DFT results

compound & symmetry & system & functional & remark & result & observed \\
\hline
CaBi2S4 & - & neutral sulfur vacancy (6-fold site) in a sheet, cell size N_atoms = 28 & SG4 & - & theoretical max. energy gap near E_F 0.663 eV; theoretical highest occupied to lowest unoccupied eigenvalue gap 0.105 eV & - \\
Co5Ga6 & Immm & - & DFT (r2SCAN) & - & a-axis length 4.016 angstrom; unit-cell parameter b 5.576 angstrom; c-axis length 12.04 angstrom; crystallographic density D_x 8.786 g cm⁻³; average nearest-neighbor distance 2.431 angstrom; average distance from Ga to its 12 nearest neighbors 2.615 angstrom & - \\
MgMnPt2 & P4/mmm, tetragonal & - & OFR2 & not the ground state & DOS within ~0.4 eV of E_F 0.306 states/eV per atom; spin polarization near the Fermi level -8.82 %; maximum spin magnetic moment on a single atom 3.962 Bohr magnetons & - \\
CuAu-type copper indium sulfide & - & - & DFT (PBEsol) & - & formation energy -0.5 eV per atom & CuInS2 (I-42d): formation enthalpy = -221.7 kJ/mol \\
(010)-oriented La3Ag2Ga4 surface & C2/m, monoclinic & 9.2 Å slab & DFT (r2SCAN) & - & average nearest-neighbor distance 2.780 angstrom; vertical distance between the film's topmost and bottommost nuclei 7.021 angstrom; minimum atomic pair distance r_min 2.535 angstrom & - \\
HfZr3NbN5 & R3m, rhombohedral & neutral nitrogen vacancy (site 4 of 5), cell size N_atoms = 30 & DFT (r2SCAN) & - & DOS within ~0.4 eV of E_F 0.314 states/eV per atom & - \\
Pd2Ge & I4/mmm & Zn substituting for Ge, 1 in 8 & DFT (r2SCAN) & - & DOS within ~0.4 eV of E_F 0.411 states/eV per atom & - \\
germanium dioxide (GeO2) & Pnma, orthorhombic & (100)-oriented surface, 9.7 Å slab & optB86b-vdW & - & theoretical electronic band gap 2.8 eV & bulk GeO2 (rutile, P42/mnm): band gap = 4.6 eV (single crystal, spectroscopic ellipsometry) \\
CaCuBN & P4/nmm & - & rev-vdW-DF2 & - & DOS within ~0.4 eV of E_F 0.259 states/eV per atom & - \\
MoIr2Rh4Ga & P4/mmm, tetragonal & - & PET-MAD-S 1.6 (machine-learned potential) & - & volume per atom 14 A^3/atom & - \\
Mg2AgGeTe4 & I-42m, tetragonal & - & r2SCAN+SOC & - & DOS within ~0.4 eV of E_F 0.304 states/eV per atom & - \\
IrCo2Ni & P-6m2 & (11-20) surface, 3.9 Å film & DFT (r2SCAN) & - & DOS within ~0.2 eV of E_F 0.763 states/eV per atom; spin polarization near the Fermi level -55.93 %; maximum spin magnetic moment on a single atom 2.218 Bohr magnetons & - \\
Co2WSi2 & Fmmm, orthorhombic & - & DFT (LDA) & - & DOS within ~0.4 eV of E_F 0.721 states/eV per atom & - \\
Ca6Mg5Al & C2/m, monoclinic & neutral magnesium vacancy (site 3 of 3), 24-atom simulation cell, with respect to the elemental phases & DFT (PBEsol) & - & E_f 0.7 eV & - \\
Ir4CoAl5 & P4/mmm & (101) surface, 11.6 Å film & DFT (LDA) & - & theoretical electronic band gap 0.0 eV & - \\
(11-20)-oriented YNi2CuGa4 surface & R-3m, rhombohedral & 4.1 Å slab & DFT (r2SCAN) & - & average nearest-neighbor distance 2.465 angstrom; vertical distance between the film's topmost and bottommost nuclei 2.355 angstrom; minimum atomic pair distance r_min 2.384 angstrom & - \\
(110)-oriented Zr4NbZn5 surface & P4/mmm, tetragonal & 4.8 Å slab & r2SCAN+SOC & - & E_vac − E_F 4.4 eV & - \\
(100)-oriented TaPd3 surface & P2_1/m, monoclinic & 9.5 Å slab & DFT (LDA) & - & DOS within ~0.2 eV of E_F 0.632 states/eV per atom & - \\
CoFCl & P2_1/m, monoclinic & atomically thin sheet, 2L & PBEsol+SOC & - & magnetic moment 1.0 μ_B/atom & - \\
(100)-oriented CeRu2P2 surface & I4/mmm, tetragonal & 4.0 Å slab & BLYP & doubtful: it includes the strain energy of another functional's geometry & specific surface energy 0.8 J/m² & - \\
Ba2LaRuS2O4 & I4/mmm, tetragonal & - & DFT (PBEsol) & not the ground state & formation energy -2.0 eV per atom & - \\
GaBNP & P3m1 & (11-20) surface, 9.5 Å film & DFT (PBEsol) & - & electron affinity χ 3.9 eV & - \\
ErFe2Si2 & I4/mmm, tetragonal & - & HISS & - & magnetic moment 1.0 μ_B/atom & - \\
(010)-oriented V4Pd surface & Fmmm, orthorhombic & 8.5 Å slab & MEAM (force field) & - & specific surface energy 2.5 J/m² & - \\